Calculated properties

BEEF-vdW run on Ba₄Ga₅LiSe₁₂ (P-42₁c) finished: lattice constant a = 13.936 Å, lattice constant c = 6.629 Å; vs expt.: a = 13.591, c = 6.515 Å (93 K, diffraction)
RPBE run on MgTa2O6 (P42/mnm) (remark: of the electrons alone, at long wavelengths) finished: refractive index = 2.24, birefringence = 0.0979; vs expt.: refractive index 2.07 (in the basal plane, direct focusing in a polarizing microscope)